DFT results

Formula & Symmetry & Theory & Remark & Result & observed \\
\hline
Ga3Zn4AuY2 & P-4m2 & r2SCAN & - & modulus of rigidity 40.8 GPa; tensile modulus 107 GPa; Poisson's ratio ν 0.31; crystal density 7.71 g/cm^3; hydrostatic bulk modulus 91.5 GPa; universal elastic anisotropy (A_U) 0.18 & - \\
Ru2TiHf3 & P4/mmm & r2SCAN & - & Ti-projected spin moment magnitude from a calculation with spin-orbit coupling 1.15 Bohr magnetons & - \\
ThV2O7·2H2O & P-1 & r2SCAN & - & shortest O–H bond length 0.97 Å; shortest V–O bond length 1.63 Å; shortest Th–O bond length 2.33 Å & - \\
Sc2YB6 & P6/mmm & r2SCAN & - & EFG V_zz (B) -0.51 ×10²¹ V/m²; asymmetry parameter of the electric field gradient at B 0.90; magnitude of the B quadrupole coupling constant 0.498 MHz; highest zero-field quadrupole resonance frequency of the B nuclei 0.281 MHz & - \\
In4Pt & P4/mmm & r2SCAN & - & average QTAIM atomic volume of Pt 25.2 Å³; average QTAIM atomic volume of In 24.7 Å³ & - \\
Li3Rb2I5 & C2/m & r2SCAN+rVV10 & - & valence-band separation E_v1 − E_v2 0.08 eV & - \\
Mg3Ni2IrIn3 & P-62m & r2SCAN & - & mean Bader charge on magnesium atoms 1.57 e; mean Bader charge on nickel atoms -0.83 e; mean Bader charge on iridium atoms -2.43 e; mean Bader charge on indium atoms -0.21 e & - \\
SrCu6Al6 & Immm & r2SCAN & - & interband imaginary permittivity ε″ at 0.5 eV 85; interband imaginary permittivity ε″ at 0.75 eV 48; interband imaginary permittivity ε″ at 1 eV 36; interband imaginary permittivity ε″ at 1.25 eV 34; interband imaginary permittivity ε″ at 1.5 eV 27; interband imaginary permittivity ε″ at 2 eV 19 & - \\
BeRh5Sc2B2 & P4/mbm & r2SCAN & - & magnitude of the Be quadrupole coupling constant 0.186 MHz; highest zero-field quadrupole resonance frequency of the Be nuclei 0.093 MHz; EFG V_zz (B) 0.14 ×10²¹ V/m²; asymmetry parameter of the electric field gradient at B 0.35; magnitude of the B quadrupole coupling constant 0.142 MHz; highest zero-field quadrupole resonance frequency of the B nuclei 0.072 MHz & - \\
AlFe5 & C2/m & r2SCAN & - & crystal density 7.05 g/cm^3 & - \\
Hf & R-3m & r2SCAN & metallic, and in good metals electrons carry most of the heat & K/G 1.90; compressional wave velocity 3.76 km/s; transverse acoustic velocity 2.09 km/s; average speed of sound 2.33 km/s; T_Debye 246 K; minimum lattice thermal conductivity 0.55 W/m-K & Hf (P63/mmc): longitudinal speed of sound = 3840 m/s (polycrystal); Hf (hcp, P63/mmc): transverse speed of sound = 2000 m/s, or 2 km/s; Hf (phase not stated): Debye temperature = 252 K (low-temperature limit, approximate) \\
C11b Ni2Ta & - & r2SCAN & - & volume per atom 12.9 A^3/atom & volume = 13.23 Å³/atom (diffraction) \\
glycine silver nitrate & P21/c & HSE06 & - & calculated energy band gap 4.13 eV & - \\
olivine-type calcium thiosilicate & - & r2SCAN & - & valence-band separation E_v1 − E_v2 0.00 eV & - \\
GaFe3C & R-3m & r2SCAN & - & average QTAIM atomic volume of Fe 10.8 Å³; average QTAIM atomic volume of Ga 14.9 Å³; average QTAIM atomic volume of C 9.0 Å³ & - \\
CuPdHfMg & F-43m & r2SCAN & - & plasma energy ħω_p 5.49 eV; square root of the mean-square Fermi velocity 5.75 ×10⁵ m/s; ρ_0λ product 9.77 ×10⁻¹⁶ Ω m² & - \\
niobium(V) oxynitride & C2/m & r2SCAN shifted to the HSE06 gap & - & n at 589 nm along the indicatrix axis 32° from the crystallographic c axis 2.66; refractive index n at 16° from [100] (λ = 589 nm) 2.78; b-axis refractive index at 589 nm 3.35 & - \\
CaRh2Sn & P4/mmm & r2SCAN & - & 450 nm reflectance 46 %; 550 nm reflectance 60 %; 633 nm reflectance 55 %; 650 nm reflectance 54 % & - \\
MgPd3Pt2 & P21/m & r2SCAN & - & ε_1 at 633 nm -13; imaginary part of the dielectric function at 633 nm 17 & - \\
NaSrLaH6 & P3 & r2SCAN & - & valence-band separation E_v1 − E_v2 0.00 eV & - \\
NbAg3Br2Cl6 & C2/m & r2SCAN+rVV10 & - & magnitude of the Br quadrupole coupling constant 154 MHz; highest zero-field quadrupole resonance frequency of the Br nuclei 83.2 MHz & - \\
Ca2Cs3At2Cl5 & I4/mmm & r2SCAN+rVV10 & - & calculated min. direct gap 4.40 eV; calculated E_g^SOC 3.60 eV; calculated spin-orbit-corrected direct band-gap energy 3.60 eV & - \\
Sr2LaIr9 & R-3m & r2SCAN & - & unscreened intraband plasma energy 3.05 eV; smallest principal value of unscreened ħω_p 2.77 eV; lowest volume plasmon energy E_p 23.02 eV; −ε′/ε″ (633 nm) 0.38; percentage of solar radiation absorbed by an opaque slab 34 %; T_vis of a 10 nm film 17 % & - \\
La4SbTe7 & P-4m2 & r2SCAN+rVV10 & - & lanthanum 5d occupation number per atom 2.0; lanthanum 4f occupation number per atom 0.2; centroid of the occupied La 4f PDOS (E_F = 0) -1.91 eV; antimony 5s occupation number per atom 1.7; centroid of the occupied Sb 5s PDOS (E_F = 0) -9.05 eV; antimony 5p occupation number per atom 3.3 & - \\